orthorhombic Fe7C3 (Pnma) by HSEsol => spin moment of Fe 2.84 μB
θ-Al13Fe4 (C2/m) by rVV10 => spin moment of Fe 0.00 μB
Tb3Fe5O12 (Ia-3d) by r2SCAN+rVV10 (remark: 4f moments left out) => spin moment of Fe 3.82 μB
Fe2SiO4 olivine by RPBE => spin moment of Fe 3.37 μB [experimental value: ordered moment 4 μB (for Fe, 4.2 K, Fe II site)]
orthorhombic LuFeO3 (Pnma) by AM05 => spin moment of Fe 3.44 μB [experimental value: LuFeO3 (P63cm): ordered moment 2.84 μB (for Fe, at 6 K, by neutron diffraction, on a bulk sol-gel sample)]
D03-ordered AlFe3 by r2SCAN+rVV10 => spin moment of Fe 2.63 μB [experimental value: ordered moment 1.46 μB (D03, for Fe, Fe1 site)]
cubic Fe3O4 by RPBE => spin moment of Fe 3.47 μB [experimental value: ordered moment 4 μB (powder, for Fe, 298 K, A (tetrahedral) site, room temperature uncertain)]
cubanite (Fe2CuS3) (Pnma) by GGA-PBE => spin moment of Fe 2.72 μB [experimental value: ordered moment 3.2 μB (orthorhombic cubanite, single crystal, for Fe, neutron diffraction)]
R-phase FeBiO3 by RPBE => spin moment of Fe 3.55 μB [experimental value: ordered moment 3.75 μB (R3c, for Fe)]
FeSi2 (Cmce) by OFR2 => spin moment of Fe 0.00 μB
TiFe2O4 (Imma) by vdW-DF3-opt2 => spin moment of Fe 3.12 μB [experimental value: TiFe2O4 (phase not stated): ordered moment 4.2 μB (for Fe, 4.2 K)]
AlFe (Pm-3m) by r²SCAN => spin moment of Fe 2.30 μB [experimental value: ordered moment 0 μB (for Fe)]
orthorhombic FeErO3 by LDA (remark: 4f moments left out) => spin moment of Fe 0.80 μB [experimental value: ordered moment 4.6 μB (for Fe, 43 K)]
FeKO2 (Pbca) by r2SCAN+rVV10 => spin moment of Fe 3.49 μB [experimental value: ordered moment 3.91 μB (for Fe, neutron powder diffraction)]
Mo2FeRbO8 (P-3m1) by vdW-DF-cx => spin moment of Fe 3.76 μB [experimental value: Mo2FeRbO8 (P-3): ordered moment 3.9 μB (for Fe, 2 K, neutron diffraction)]
L10 FePt (P4/mmm) by revTPSS => spin moment of Fe 2.99 μB, spin moment of Pt 0.37 μB [experimental value: ordered moment 2.8 μB (for Fe, by neutron diffraction, on a bulk sample)]